Simulation summary

ScHf$_2$C$_3$ [P-3m1, No. 164], (10-10) slab, 11.3 Å film by PBEsol → surface energy 3.92 J/m²
WTiS$_2$Te$_2$ [P-6m2, No. 187], Cl substitutional on Te, 25% Cl by PBE+D3(BJ) → density of electronic states g(E) within roughly 0.4 eV on either side of the Fermi level 0.433 states/eV per atom, spin polarization around the Fermi energy -6.91 %, cell spin magnetic moment 1.432 Bohr magnetons, highest spin magnetic moment among all atomic sites 0.578 Bohr magnetons
In2B [Pnnm] by LDA (VWN) → density of electronic states g(E) within roughly 0.2 eV on either side of the Fermi level 0.332 states/eV per atom
CdHgCa$_2$S$_4$ [P3m1, No. 156], As substitutional on S (next to 1 Ca and 3 Cd), 1 in 16 by PBE0@PBE → theoretical largest energy gap near the Fermi level 1.641 eV, theoretical E$_{LUMO}$ − E$_{HOMO}$ 1.641 eV, cell spin magnetic moment 1 Bohr magnetons, highest spin magnetic moment among all atomic sites 0.274 Bohr magnetons
ordered CdS$_{0.5}$Se$_{0.5}$ [P3m1, No. 156], (11-20) slab, 8.6 Å film by HSEsol → ionization energy 6.65 eV
ZrTiO4 [Pmn21] by optB88-vdW → theoretical E$_g$ 3.34 eV [observed: ZrTiO4 (alloy, Pbcn): band gap = 3.65 eV (diffuse reflectance at room temperature)]
boron nitride [P-6m2, No. 187], nanosheet, 5 layers by rev-vdW-DF2 → ionization energy 5.95 eV
Bi4SbAs3 [R3m] by RPBE+D3 (remark: doubtful: it includes the strain energy of another functional's geometry) → enthalpy of mixing ΔH$_{mix}$ from the R3m end members BiSb and BiAs 18.50 meV per atom
B20 RuGe, Sb substitutional on Ge, 1 in 16 by PBEsol → ΔE$_{sub}$ 0.99 eV
Pd4AuAgSn4 [Pm] by PBE → density of electronic states g(E) within roughly 0.4 eV on either side of the Fermi level 0.337 states/eV per atom
In6PAs3Sb2 [P3m1], neutral As vacancy (site 1 of 3), 36-atom cell by PBE → density of electronic states g(E) within roughly 0.4 eV on either side of the Fermi level 0.452 states/eV per atom
RuPt$_4$ [I4/mmm, No. 139], (110) slab, 5.9 Å film by PET-MAD-S 1.6 (machine-learned potential) → surface energy 2.20 J/m²
hexagonal diamond elemental tin by LDA → atomic volume 33.6 Å^3/atom [observed: Sn (I41/amd): volume = 27.06 Å³/atom (298 K, diffraction)]
ScGa$_3$O$_6$ [R3, No. 146] by PBEsol → bulk elastic modulus 166 GPa
chalcopyrite CuInSe2 [I-42d], (110) surface, 8.3 Å film by PBE → theoretical minimum direct band gap 0.608 eV [observed: bulk CuInSe2 (chalcopyrite, I-42d): band gap = 1.0 eV (direct)]
HfTiC [R3m, No. 160], (11-20) slab, 6.3 Å film by LDA → density of electronic states g(E) within roughly 0.2 eV on either side of the Fermi level 1.012 states/eV per atom
zincblende Si$_{0.5}$Ge$_{0.5}$ by LDA → atomic volume 20.6 Å^3/atom
Cs$_2$HgO$_2$ [I4/mmm, No. 139], (110) slab, 12.8 Å film by HSE06@PBE → ionization energy 4.84 eV
ordered Zr$_{0.5}$Ti$_{0.5}$W$_6$ [Cmmm, No. 65] by PBE → density of electronic states g(E) within roughly 0.4 eV on either side of the Fermi level 0.586 states/eV per atom
β-GaSe [P63/mmc], sheet, 2 layers by PBE+D3(BJ) → hole effective mass (harmonic mean over directions) 2.110 m_0
NbMnP [Pnma, No. 62], (010) slab, 3.6 Å film by r2SCAN (remark: doubtful: it includes the strain energy of another functional's geometry) → surface energy 2.28 J/m²
NiMg [Pm-3m, No. 221] by PBEsol → density of electronic states g(E) within roughly 0.2 eV on either side of the Fermi level 0.584 states/eV per atom, Fermi velocity averaged over the Fermi surface 4.126 10⁵ m/s
C54 titanium disilicide, In substitutional on Si, under +2.4% of biaxial strain in the (001) plane, 1 in 24 by PBE → density of electronic states g(E) within roughly 0.4 eV on either side of the Fermi level 0.400 states/eV per atom
K$_4$MnZnTe$_4$ [I222, No. 23] by PET-OMat-S (machine-learned potential) → G$_{VRH}$ 7.80 GPa, E$_{Hill}$ 20.21 GPa, highest Gamma-point phonon wavenumber of the calculated cell 190.9 cm-1, enthalpy of mixing ΔH$_{mix}$ from the C2/c end members K$_2$MnTe$_2$ and K$_2$ZnTe$_2$ -4.103 meV per atom